Q: What does DFT-LDA give for GaAl3N4 in P-43m (+5.4% shear strain between [001] and [110])?
A: The lowest optical phonon at the zone centre (negative if imaginary) is 244.4 cm⁻¹.

Q: What does EAM (force field) give for AgAu in R-3m (starting model isostructural with CuPt)?
A: The energy relative to the R-3m structure is 2.88 meV/atom.

Q: What does DFT (PBEsol) give for AuAgTe4 in P2/c (-3% biaxial strain in the (100) plane)?
A: The mean in-plane stress, positive in tension is -2.038 GPa.

Q: What does revPBE give for SnSi3C4 in Amm2?
A: The hole mass (harmonic mean over directions) is 0.453 m_e.

Task: estimate the HSE06 hybrid DFT result for SnGeS2 in Pmc21.
Answer: calculated band gap 1.62 eV

Q: What does DFT (PBEsol) give for Al₂GaInP₄ in R3m (uniaxial strain ∥ [0001]: +1.5%)?
A: The hole mass (harmonic mean over directions) is 0.339 m_e, the energy relative to the unstrained cell is 2.046 meV/atom and the uniaxial stress, positive in tension is 2.074 GPa.

Q: What does DFT (PBEsol) give for InGaPAs in P-4m2 (+0.75% biaxial strain in the (001) plane)?
A: The lattice constant a is 4.099 Å, the lattice constant c is 11.49 Å, the density is 4.995 g/cm³, the mean distance to the nearest neighbour is 2.474 Å, the shortest distance from Ga to its first shell of neighbours is 2.411 Å and the longest distance from Ga to its first shell of neighbours is 2.470 Å.

Q: What does DFT (PBE) give for AgCuNi₄Sn₂ in R-3m ((0001) in-plane biaxial strain of +1.6%, no out-of-plane cell relaxation)?
A: The mean distance to the nearest neighbour is 2.581 Å, the shortest distance from Sn to its first shell of neighbours is 2.582 Å and the longest distance from Sn to its first shell of neighbours is 3.081 Å.

Task: estimate the DFT (PBEsol) result for Cd₂PbS₃ in Cc (uniaxial strain ∥ [010]: -2.4%).
Answer: longest distance from Cd to its first shell of neighbours 2.545 Å and mean transverse strain 1.234 %

Task: estimate the HSE06+D3(BJ) result for a freestanding sheet of In₂O₄Zn.
Answer: calculated band gap 0.00 eV

Task: estimate the r2SCAN+rVV10 result for C₂SiSn₃ in P3m1 (ε_biax = -1.2% in the (0001) plane).
Answer: volume 18.3 Å³/atom

Q: What does r2SCAN meta-GGA give for YNbO4 in P21 (+1.5% uniaxial strain along [001])?
A: The mean electron effective mass is 1.77 m_e.

Task: estimate the RPBE result for AlCuNiRu in P4mm (uniaxial strain ∥ [001]: +2%).
Answer: volume 12.9 Å³/atom

Q: What does WC give for GeS in R3m (uniaxial [0001] strain of +2%, laterally clamped)?
A: The calculated smallest direct gap is 0.358 eV.
Experimentally, unstrained GeS (Pnma) has a smallest direct gap of 1.7 eV (single crystal, 20 K, photoreflectance).

Task: estimate the PET-OMat-S (machine-learned potential) result for AsIn₂Sb in P3m1 (uniaxial strain ∥ [0001]: +3%).
Answer: energy relative to the unstrained cell 7.228 meV/atom and uniaxial stress, positive in tension 2.239 GPa

Task: estimate the r2SCAN meta-GGA result for MgTe₂Zn in R3m.
Answer: volume 31.1 Å³/atom

Task: estimate the DFT (PBE) result for As₂HgO₆ in P-31m.
Answer: density 6.814 g/cm³, mean distance to the nearest neighbour 1.930 Å, lattice constant a 4.956 Å, lattice constant c 5.114 Å and mean distance from the Hg site to its 6 nearest neighbours 2.414 Å
When it is measured, a = 4.84, c = 4.98 Å (PbSb2O6 type).

Q: What does DFT (PBE) give for AuCl₆Cs₂In in Pmn2₁?
A: The calculated smallest direct gap is 0.936 eV.

Q: What does HSE06@PBE give for CO₄Si in P2 (ε_biax = -2.4% in the (010) plane)?
A: The calculated band gap is 8.82 eV.

Task: estimate the DFT (PBE) result for rock-salt AlAs in Fm-3m.
Answer: formation energy -0.21 eV/atom
Experimentally, AlAs (F-43m) has a formation enthalpy of -29 kcal/mol.

Q: What does DFT (PBEsol) give for bcc Ti?
A: The volume is 16.4 Å³/atom.
As measured, it has a volume of 17.68 Å³/atom (298 K, diffraction).

Q: What does r2SCAN meta-GGA give for GaIn2 in P-3m1?
A: The density of states within about 0.2 eV of the Fermi level is 0.363 states/eV per atom and the mean Fermi velocity is 13.91 10⁵ m/s.

Task: estimate the SCAN result for Cu₂Se₄ZnZr in I-42m (remark: doubtful: it includes the strain energy of another functional's geometry).
Answer: formation energy -0.72 eV/atom

Q: What does DFT (PBEsol) give for a freestanding sheet of O₂Pt (strained +0.8% along both in-plane axes)?
A: The ionization energy is 6.91 eV.